r2SCAN meta-GGA gives MnFe3Pt12 (Im-3m) (remark: not the ground state) a density of 18.01 g/cm³, a mean distance to the nearest neighbour of 2.741 Å, a lattice constant a of 7.790 Å and a mean distance from the Fe site to its 12 nearest neighbours of 2.749 Å.
In the lab, ZrB12 (Fm-3m) shows a density of 3.63 g/cm³ (D2f (UB12 type), X-ray density) and a = 7.408 Å. DFT (PBEsol) gives zirconium dodecaboride (ZrB12) (#225) a density of 3.674 g/cm³, a mean distance to the nearest neighbour of 1.758 Å, a lattice constant a of 7.364 Å and a mean distance from the Zr site to its 24 nearest neighbours of 2.735 Å.
DFT (PBEsol) predicts that MnRh5Au2 (#139) (remark: not the ground state) has a density of 14.12 g/cm³, a mean distance to the nearest neighbour of 2.630 Å, a lattice constant a of 3.835 Å, a lattice constant c of 15.40 Å and a mean distance from the Au site to its 12 nearest neighbours of 2.795 Å.
r2SCAN meta-GGA gives ordered Sn3.5Si0.5C3 (#160) a density of 5.878 g/cm³, a mean distance to the nearest neighbour of 2.020 Å, a lattice constant a of 3.355 Å, a lattice constant c of 80.95 Å and a mean distance from the C site to its 4 nearest neighbours of 2.002 Å.
r2SCAN meta-GGA predicts that HfMnIrSn (#216) has a density of 14.09 g/cm³, a mean distance to the nearest neighbour of 2.752 Å, a lattice constant a of 6.354 Å and a mean distance from the Hf site to its 8 nearest neighbours of 2.752 Å.
r2SCAN meta-GGA gives Ba4SrMgN2Bi2 (Cmmm) a density of 5.987 g/cm³, a mean distance to the nearest neighbour of 2.754 Å, a lattice constant a of 9.625 Å, a lattice constant b of 11.38 Å, a lattice constant c of 5.608 Å and a mean distance from the Mg site to its 2 nearest neighbours of 2.035 Å.
DFT (PBEsol) predicts that WCu3Ni4 (#139) has a density of 11.11 g/cm³, a mean distance to the nearest neighbour of 2.490 Å, a lattice constant a of 3.638 Å, a lattice constant c of 13.77 Å and a mean distance from the Cu site to its 12 nearest neighbours of 2.529 Å.
r2SCAN meta-GGA predicts that Ca3In3Sn2VO14 (#150) has a density of 4.946 g/cm³, a mean distance to the nearest neighbour of 2.005 Å, a lattice constant a of 8.465 Å, a lattice constant c of 5.286 Å and a mean distance from the In site to its 4 nearest neighbours of 2.090 Å.
r2SCAN meta-GGA predicts that MgHfTe2 (#194) has a density of 7.656 g/cm³, a mean distance to the nearest neighbour of 2.918 Å, a lattice constant a of 4.023 Å, a lattice constant c of 14.17 Å and a mean distance from the Hf site to its 6 nearest neighbours of 2.927 Å.
r2SCAN meta-GGA gives YNi2Pb (#194) a density of 9.455 g/cm³, a mean distance to the nearest neighbour of 2.722 Å, a lattice constant a of 4.414 Å, a lattice constant c of 8.607 Å and a mean distance from the Pb site to its 6 nearest neighbours of 2.664 Å.
DFT (PBEsol) predicts that Ag2FeGeSe4 (#31) (remark: not the ground state) has a density of 5.755 g/cm³, a mean distance to the nearest neighbour of 2.427 Å, a lattice constant a of 7.868 Å, a lattice constant b of 7.177 Å, a lattice constant c of 6.745 Å and a mean distance from the Ag site to its 4 nearest neighbours of 2.598 Å.
r2SCAN meta-GGA gives CoAgInSb (#10) a density of 8.486 g/cm³, a mean distance to the nearest neighbour of 2.635 Å, a lattice constant a of 5.349 Å, a lattice constant b of 4.033 Å, a lattice constant c of 7.332 Å and a β of the conventional cell of 93.44 °.
In the lab, ScYO3 (perovskite, Pnma) shows a density of 4.931 g/cm³ (from unit-cell volume). DFT (PBEsol) predicts that ScYO3 (#148) has a density of 4.283 g/cm³, a mean distance to the nearest neighbour of 2.088 Å, a lattice constant a of 5.550 Å, a lattice constant c of 15.86 Å and a mean distance from the Y site to its 6 nearest neighbours of 2.264 Å.
HSE06 hybrid DFT gives RbGeCl3 (Pmn21) a density of 2.807 g/cm³, a mean distance to the nearest neighbour of 2.681 Å, a lattice constant a of 4.047 Å, a lattice constant c of 7.963 Å and a shortest distance from Rb to another atom of 3.302 Å.
DFT (PBEsol) predicts that Ti4VC2N3 (#160) has a density of 5.470 g/cm³, a mean distance to the nearest neighbour of 2.091 Å, a lattice constant a of 2.985 Å, a lattice constant c of 36.40 Å and a mean distance from the V site to its 6 nearest neighbours of 2.072 Å.
r2SCAN meta-GGA predicts that TiCo4Ge6 (#121) has a density of 7.571 g/cm³, a mean distance to the nearest neighbour of 2.322 Å, a lattice constant a of 6.096 Å, a lattice constant c of 8.491 Å and a mean distance from the Ti site to its 16 nearest neighbours of 3.018 Å.
Experiment gives AmCl2 (PbCl2 type, Pnma) a density of 6.78 g/cm³. DFT (PBEsol) predicts that AmCl2 (#14) has a density of 6.590 g/cm³, a mean distance to the nearest neighbour of 2.836 Å, a lattice constant b of 7.113 Å, a β of the conventional cell of 98.88 ° and a mean distance from the Cl site to its first shell of neighbours of 2.872 Å.
r2SCAN meta-GGA predicts that La2Pt3Ag3 (Amm2) has a density of 11.54 g/cm³, a mean distance to the nearest neighbour of 2.872 Å, a lattice constant a of 4.594 Å, a lattice constant b of 5.844 Å, a lattice constant c of 12.72 Å and a mean distance from the Ag site to its first shell of neighbours of 2.933 Å.
HSE06 hybrid DFT predicts that Zn2Pb2SSe2Te (Amm2) has a density of 5.876 g/cm³, a mean distance to the nearest neighbour of 2.595 Å, a lattice constant a of 4.291 Å, a lattice constant b of 8.485 Å, a lattice constant c of 13.39 Å and a mean distance from the Pb site to its 4 nearest neighbours of 2.961 Å.
r2SCAN meta-GGA predicts that In4Pd2GaAl (P-6m2) has a density of 7.773 g/cm³, a mean distance to the nearest neighbour of 2.805 Å, a lattice constant a of 4.476 Å, a lattice constant c of 9.465 Å and a mean distance from the In site to its 11 nearest neighbours of 3.051 Å.
r2SCAN meta-GGA predicts that PtCuZn4 (#12) has a density of 10.62 g/cm³, a mean distance to the nearest neighbour of 2.635 Å, a lattice constant a of 8.567 Å, a lattice constant b of 3.668 Å, a lattice constant c of 5.465 Å and a β of the conventional cell of 108.8 °.
r2SCAN meta-GGA gives LiRuPb2O6 (R3) a density of 8.276 g/cm³, a mean distance to the nearest neighbour of 2.024 Å, a lattice constant a of 5.570 Å, a lattice constant c of 13.85 Å and a mean distance from the Ru site to its 6 nearest neighbours of 1.941 Å.
HSE06 hybrid DFT predicts that Na3MnO4 (#121) has a density of 2.835 g/cm³, a mean distance to the nearest neighbour of 1.956 Å, a lattice constant a of 5.798 Å, a lattice constant c of 6.548 Å and a mean distance from the Na site to its 4 nearest neighbours of 2.405 Å.
r2SCAN meta-GGA gives BaCa2Cu2Si2 (R-3m) a density of 3.556 g/cm³, a mean distance to the nearest neighbour of 2.735 Å, a lattice constant a of 4.177 Å, a lattice constant c of 37.16 Å and a mean distance from the Si site to its 3 nearest neighbours of 2.411 Å.